Calculated properties

Q: What does r2SCAN+rVV10 give for La4Si2I3 [P-3m1, no. 164]?
A: The formation energy is -1.30 eV per atom.

Q: What does r2SCAN+U give for NiNd2O4 [Cmce, no. 64]?
A: The atomic volume is 13.1 A^3/atom.
Measurements on it find a volume of 13.00 Å³/atom (diffraction).

Q: What does HSE06+D3 give for HgNO3 [P21]?
A: The net magnetization is 0.00 μB/atom.

Q: What does HSE06 hybrid DFT give for rocksalt mercury polonide?
A: The calculated VBM–CBM gap is 0.00 eV.